NaNO2 (space group Imm2), +1.5% shear strain between [010] and [100] | r²SCAN | mean nearest-neighbour (NN) spacing: 1.555 Å | maximum first-shell bond length around sodium: 2.549 Å
AlCoCu$_2$ (space group P4mm) | MACE-MPA-0 (machine-learned potential) (remark: without LO-TO splitting) | highest optical phonon frequency at Γ: 290 cm⁻¹
delta-TiH2 (space group Fm-3m) | SCAN | mean density of states in a window of roughly ±0.2 eV centred on E$_F$: 0.542 states/eV per atom | average electron speed at the Fermi level: 1.993 10⁵ m/s
Mo$_3$Al$_5$ (space group P4/mmm) | r²SCAN (remark: without LO-TO splitting) | highest optical phonon frequency at Γ: 375 cm⁻¹
rocksalt lithium chloride (space group Fm$\bar{3}$m), under 7.5 GPa | HSE | calculated energy band gap: 8.29 eV [measured: LiCl (Fm-3m) at ambient pressure: band gap 9.4 eV]
zincblende gallium phosphide, +0.75% biaxial strain parallel to (001) | rSCAN (remark: doubtful: the k-points may have missed a band edge, or a crossing of bands) | effective mass of electrons: 0.33 mₑ [measured: unstrained GaP (F-43m): electron mass 0.35 m_e (298 K)]
fluorite CdF2 (space group Fm-3m), at 2.5 GPa | HSE06@PBE | calculated energy band gap: 5.18 eV [measured: CdF2 (Fm-3m) at ambient pressure: band gap 8.0 eV (approximate value)]
TiSiC2 (space group R3m), +1.5% biaxial strain in the (0001) plane | GGA-PBEsol | shear sound speed (polycrystalline): 4.499 km/s | Debye temperature from elastic constants: 658.2 K
NaCl-type magnesium selenide | AM05 | m$_h$* (harmonic average over directions): 0.349 mₑ
vacancy-ordered double perovskite cesium tin(IV) chloride (space group Fm$\bar{3}$m), -1% biaxial strain parallel to (001) | r²SCAN | strain energy E$_s$: 0.614 meV/atom | average in-plane stress (tensile positive): -0.210 GPa
W$_2$CSi (space group P$\bar{6}$m2) | LDA (remark: doubtful: it includes the strain energy of another functional's geometry) | E$_f$: -0.06 eV atom⁻¹
AgCuAl (space group F$\bar{4}$3m) | r²SCAN | electron-phonon resistivity at 300 K: 6.3 μΩ·cm